{"compound": "BaMgMo2O8", "space_group": "P-3m1, No. 164", "method": "DD-r2SCANH with spin-orbit coupling", "calculated band gap [eV]": 7.56}
{"compound": "Li3CaTaO5", "space_group": "Cm, No. 8", "method": "r²SCAN", "volume [Å³ per atom]": 11.1}
{"compound": "Y2BP7O22", "space_group": "R3c, No. 161", "method": "a learned potential, harmonic, on a structure that the potential relaxed and DFT didn't", "lowest optical phonon at Γ (negative if imaginary) by a learned potential [cm⁻¹]": 41, "highest phonon at Γ without the LO shift by a learned potential [cm⁻¹]": 1346, "lowest phonon among the waves that double the cell (negative if imaginary) by a learned potential [cm⁻¹]": 25, "most imaginary phonon (negative, or 0 if there is none) by a learned potential [cm⁻¹]": 0, "top of the phonon spectrum by a learned potential [cm⁻¹]": 1351, "mean phonon frequency by a learned potential [cm⁻¹]": 555}
{"compound": "RaCaPb2F8", "space_group": "I-4m2, No. 119", "method": "r²SCAN", "energy above competing phases [meV/atom]": 38}
{"compound": "mercury gallium selenide (HgGa2Se4)", "space_group": "I-42m, No. 121", "method": "r²SCAN", "electronic permittivity by r2SCAN": 7.82}
{"compound": "Cd2P3Cl", "space_group": "C2/c", "method": "r2SCAN+rVV10", "energy of formation [eV per atom]": -0.50}
{"compound": "CaPdSn2", "space_group": "Cmcm, No. 63", "method": "r²SCAN", "resistivity at 300 K [μΩ cm]": 19.9}
{"compound": "RbK(IO3)2", "space_group": "R3m, No. 160", "method": "HSE06", "calculated band gap [eV]": 3.82}
{"compound": "SrAuSb", "space_group": "P-6m2, No. 187", "method": "PBE", "volume [Å³ per atom]": 29.3, "measured": "SrAuSb (P63/mmc): volume 27.40 Å³/atom (diffraction)"}
{"compound": "CaGaN", "space_group": "P4/nmm, No. 129", "method": "optB86b-vdW", "energy of formation [eV per atom]": -0.88}
{"compound": "PtAu2Br6", "space_group": "P-31m, No. 162", "method": "rev-vdW-DF2", "density [g/cm³]": 7.66, "states at Fermi level [per eV per atom]": 0.07}
{"compound": "MgZnGe", "space_group": "P4/nmm, No. 129", "method": "r²SCAN", "density [g/cm³]": 5.01, "energy above competing phases [meV/atom]": 61, "cohesive energy [eV/atom]": 2.47, "states at Fermi level [per eV per atom]": 0.22}
{"compound": "BaHgOTe", "space_group": "Cmc21", "method": "r²SCAN", "calculated Kane energy of the transition across the least direct gap [eV]": 3.27, "calculated height of the onset of absorption above the band gap [eV]": 0.10}
{"compound": "NiMnO2", "space_group": "R-3m", "method": "harmonic phonons (r2SCAN+U, with PBE+U's Born charges)", "lowest optical phonon at Γ (negative if imaginary) by r2SCAN+U [cm⁻¹]": 165, "highest phonon at Γ without the LO shift by r2SCAN+U [cm⁻¹]": 515, "lowest phonon among the waves that double the cell (negative if imaginary) by r2SCAN+U [cm⁻¹]": 114, "most imaginary phonon (negative, or 0 if there is none) by r2SCAN+U [cm⁻¹]": 0, "top of the phonon spectrum by r2SCAN+U [cm⁻¹]": 560, "mean phonon frequency by r2SCAN+U [cm⁻¹]": 297}
{"compound": "HfNiIr6", "space_group": "P4/mmm, No. 123", "method": "r²SCAN", "remark": "the magnetic order is undecided", "net moment [μB per atom]": 0.00}
{"compound": "silver(II) oxide (AgO)", "space_group": "P42/mmc, No. 131", "method": "r²SCAN", "energy of formation [eV per atom]": -0.15, "measured": "Ag2O2 (P21/c): formation enthalpy -24.7 kJ/mol (298 K)"}
{"compound": "InPb", "space_group": "P4/nmm, No. 129", "method": "r²SCAN", "resistivity at 300 K of a square wire 8 nm wide in r2SCAN [μΩ cm]": 32.1}
{"compound": "alpha-BaZn2P2", "method": "r2SCAN+rVV10", "density [g/cm³]": 5.25, "energy above competing phases [meV/atom]": -127, "cohesive energy [eV/atom]": 3.39}
{"compound": "zirconium nitride fluoride (ZrNF)", "space_group": "P21/c, No. 14", "method": "r2SCAN+D4", "volume [Å³ per atom]": 12.6}
{"compound": "Cs2Pd3H2", "space_group": "R-3m", "method": "r²SCAN", "density [g/cm³]": 5.90, "energy above competing phases [meV/atom]": 19, "cohesive energy [eV/atom]": 2.85, "states at Fermi level [per eV per atom]": 0.02}
{"compound": "Cu2BeF6", "space_group": "Pnma, No. 62", "method": "PBEsol", "energy of formation [eV per atom]": -2.01}
{"compound": "TaHS", "space_group": "P-3m1, No. 164", "method": "r²SCAN", "net moment [μB per atom]": 0.00}
{"compound": "Zr4AsSBr4", "space_group": "P-3m1, No. 164", "method": "r2SCAN, from the Fermi surface", "mean plasma frequency [eV]": 3.99}
{"compound": "K5Sb2I", "space_group": "I4/mcm, No. 140", "method": "r²SCAN", "energy of formation [eV per atom]": -0.82}